DFT results

Pd3Si [Pnma] was studied in PBE0, where its volume equals 14.5 Å³/atom.

Within SCAN, Cs2CrO4 [Pnma] is found to have a formation energy of -2.20 eV/atom. In experiments on it, the formation enthalpy is -1429 kJ/mol (orthorhombic).

samarium chromite [Pnma] was studied in hybrid DFT (HSE06), where its formation energy equals -3.04 eV/atom.

WOCl4 [I4] was studied in r2SCAN+rVV10, where its theoretical least direct gap equals 2.25 eV.

hexagonal phosphorus pentoxide was studied in revPBE+D3, where its lattice constant a equals 10.053 Å and its lattice constant c equals 13.663 Å. As measured, it has a = 10.229, c = 13.526 Å (diffraction).

Within HSEsol, Ti2CS [P63/mmc] is found to have an elastic constant C33 of 419 GPa, an elastic constant C44 of 190 GPa and an elastic constant C66 of 133 GPa.

Within HSE06+D3, rock-salt lead telluride is found to have a highest phonon at Γ with LO-TO splitting of 125 cm⁻¹ and a LO phonon at Γ of 125 cm⁻¹. Measurements on PbTe (Fm-3m) find a zone-centre LO phonon of 112 cm⁻¹.

benitoite (BaTiSi3O9) was studied in DFT-PBE, where its bulk modulus equals 108 GPa. In the lab, it shows a bulk modulus of 117.9 GPa (benitoite, low-pressure hexagonal, single crystal, single-crystal X-ray diffraction compression).

inverse spinel nickel ferrite [Imma] was studied in r2SCANh, where its spin moment of Ni equals 1.64 μB and its spin moment of Fe equals 3.94 μB. Experiment gives NiFe2O4 (Fd-3m) an ordered moment of 2.22 μB (for Ni, octahedral site, neutron diffraction). Experiment gives NiFe2O4 (inverse spinel, Fd-3m) an ordered moment of 4.86 μB (for Fe, tetrahedral A site, neutron diffraction).

Within rev-vdW-DF2, matlockite-type bismuth oxybromide is found to have a volume of 21.3 Å³/atom. When it is measured, the volume is 20.64 Å³/atom (diffraction).

Within BEEF-vdW, 1:2 ordered perovskite barium magnesium tantalate is found to have a formation energy of -3.08 eV/atom.

Na3Sn2ClF6 [R-3c] was studied in r2SCAN, corrected for spin-orbit coupling, where its formation energy equals -2.57 eV/atom.